Calculated properties

We ran MACE-MPA-0 (machine-learned potential) on Hg4SSe2Te in P3m1 and found that its second-order elastic constant C44 is 11.64 GPa, its Poisson's ratio (Voigt–Reuss–Hill average) is 0.348, its longitudinal sound speed in the polycrystalline material is 2.781 km s⁻¹, its polycrystalline transverse sound velocity is 1.341 km s⁻¹ and its elastic Debye temperature θ_D is 142.0 K.
Measurements on KBr (Fm-3m) find a volume of 35.69 Å³/atom (diffraction). We ran r²SCAN+D4 on potassium bromide (KBr) in No. 216 and found that its V/N is 49 Å3/atom.
When Sb2GaAs3 in Imm2 (on the lattice of In2GaAs3) is calculated with DFT (PBE), the N(E) within ~0.2 eV of E_F is 0.541 states/eV per atom.
We ran DFT (PBEsol) on ordered Mg₀.₅Zn₀.₅O in No. 166 (+2.4% uniaxial strain parallel to [0001]) and found that its conduction-band effective mass is 0.25 mₑ.
When SnZrSr₂O₆ in No. 127 is calculated with TPSS (remark: doubtful: it includes the strain energy of another functional's geometry), the ΔE_f is -2.8 eV atom⁻¹.
When cementite-type tricobalt carbide (-3.6% uniaxial deformation along [100], cell otherwise fixed) is calculated with MACE-MPA-0 (machine-learned potential), the energy relative to the unstrained structure is 14.62 meV per atom and the uniaxial normal stress (compression negative) is -15.54 GPa.
When GaB₅N₄P₂ in No. 38 (pressure: 2 GPa) is calculated with PBE+D3(BJ), the V/N is 11 Å3/atom.
Experimentally, Co (P63/mmc) has a bulk modulus of 182 GPa. When cobalt metal (Co) in No. 227 is calculated with MEAM (force field), the bulk modulus B is 181 GPa.
When Ta3NbC4 in Pmmm (+1.5% uniaxial strain along [001]) is calculated with DFT (PBE), the unit-cell parameter a is 3.152 Å, the cell length b is 4.458 Å, the c is 6.436 Å, the volumetric mass density is 12.55 g cm⁻³, the average nearest-neighbor distance ⟨d_NN⟩ is 2.229 Å and the shortest Ta nearest-neighbour distance is 2.229 Å.
In the lab, VTaO5 (Pnma) shows a volume of 16.19 Å³/atom (diffraction). When VTaO₅ in No. 8 is calculated with DFT (PBE), the V/N is 13 Å3/atom.
When arsenic(V) chloride (AsCl₅) in No. 14 is calculated with PBE+D3(BJ), the ΔE_f is -0.5 eV atom⁻¹.
We ran r2SCAN meta-GGA on B2 MnNi in Pm-3m and found that its N(E) within ~0.2 eV of E_F is 0.541 states/eV per atom, its average electron speed at the Fermi level is 4.277 10⁵ m/s, its degree of spin polarisation around E_F is -41.60 % and its maximum local spin moment is 3.845 μ_B.
We ran DFT (PBEsol) on Ga₂Pd₂Sm in No. 139 and found that its magnetic moment is 1.2 μB per atom.
Experiment gives Al0.5Ga1.5O3 (alloy, monoclinic beta, C2/m) a band gap of 5.15 eV (film, XPS energy loss onset). When Ga3AlO6 in Cm (at 2 GPa) is calculated with HSE06@PBE, the computed minimum direct band gap is 4.398 eV.
We ran CHGNet 0.3.0 (machine-learned potential) on BiNaCs₂F₆ in No. 225 and found that its longitudinal sound speed in the polycrystalline material is 2.777 km s⁻¹, its polycrystalline transverse sound velocity is 1.469 km s⁻¹ and its elastic Debye temperature θ_D is 179.5 K.
We ran LAK on BaMnF4 in Cmc21 (spins ferromagnetic) and found that its computed energy gap is 2.6 eV.
Experimentally, GaAs (phase not stated) has a band gap of 1.4 eV (n+ layer, rounded value). When wurtzite gallium monoarsenide is calculated with GW (G0W0@PBE), the computed energy gap is 0.9 eV.
When ordered Ga₀.₅Al₀.₅BN₂ in No. 38 (-1% uniaxial strain parallel to [100]) is calculated with r2SCAN meta-GGA, the V/N is 8 Å3/atom.
When SnSi4Ge5 in I-4 is calculated with HSE06@PBE, the computed minimum direct band gap is 1.767 eV.
When GeC in Pnnm (on the lattice of SiC) is calculated with DFT (PBEsol) (remark: without LO-TO splitting), the highest Γ-point phonon frequency is 1133 cm-1.
We ran DFT (PBEsol) on W₂TiCN₂ in No. 187 and found that its ΔE_f is -0.9 eV atom⁻¹.
We ran DFT (PBEsol) on Ag4S3 in R-3m and found that its V/N is 18 Å3/atom.
We ran PET-OMAD-S+D3(BJ) (machine-learned potential) on lithium metaantimonate (LiSbO₃) in No. 148 (-4.5% biaxial strain in (112̄0), no Poisson relaxation) and found that its energy relative to the unstrained structure is 30.46 meV per atom and its average in-plane normal stress (+ tensile, − compressive) is -11.09 GPa.
When NbTaSe₅ in No. 107 (pressure: 8 GPa) is calculated with DFT (PBEsol), the computed energy gap is 0.0 eV.
When TaBiSr₂O₆ in No. 148 is calculated with SevenNet-0 (machine-learned potential), the polycrystalline shear modulus in the Voigt-Reuss-Hill approximation is 45.39 GPa, the E_Hill is 121.8 GPa, the second-order elastic constant C11 is 219.8 GPa, the second-order elastic constant C12 is 116.8 GPa, the second-order elastic constant C13 is 83.23 GPa and the second-order elastic constant C33 is 170.2 GPa.
We ran r2SCAN meta-GGA on NbScB₂ in No. 26 and found that its N(E) within ~0.4 eV of E_F is 0.478 states/eV per atom.
We ran DFT (PBE) on ZnBeSi₂P₄ in No. 82 (pressure: 4 GPa) and found that its computed minimum direct band gap is 1.247 eV.
When ordered Ba₀.₅Ca₀.₅Hf₀.₅Zr₀.₅O₃ in No. 82 ((100) biaxial strain, ε = -1%) is calculated with r2SCAN meta-GGA, the c is 8.261 Å, the volumetric mass density is 6.616 g cm⁻³, the average nearest-neighbor distance ⟨d_NN⟩ is 2.174 Å, the shortest Hf nearest-neighbour distance is 2.054 Å, the maximum distance from Hf to its first-shell neighbors is 2.078 Å and the lattice strain Δd/d_0 of the (100) planes is 0.753 %.
When ordered Si₀.₅Ge₀.₅O₂ in No. 109 (-2% uniaxial strain parallel to [001]) is calculated with DFT (PBEsol), the unit-cell parameter a is 6.141 Å, the c is 5.456 Å, the volumetric mass density is 5.317 g cm⁻³, the average nearest-neighbor distance ⟨d_NN⟩ is 1.772 Å, the shortest Ge nearest-neighbour distance is 1.850 Å and the maximum distance from Ge to its first-shell neighbors is 1.896 Å.
We ran MACE-MPA-0 (machine-learned potential) on Cu2CdZnO4 in Cm and found that its wavenumber of the lowest-lying optical phonon at the Brillouin zone centre (negative if imaginary) is 50.03 cm-1.
When AlIn₂Sc₃N₆ in No. 156 ((0001) biaxial strain, ε = +1.5%) is calculated with CHGNet 0.3.0+D3(BJ) (machine-learned potential), the V/N is 11 Å3/atom.
When AuAl₃ in No. 221 is calculated with DFT (PBEsol), the N(E) within ~0.2 eV of E_F is 0.364 states/eV per atom and the average electron speed at the Fermi level is 12.40 10⁵ m/s.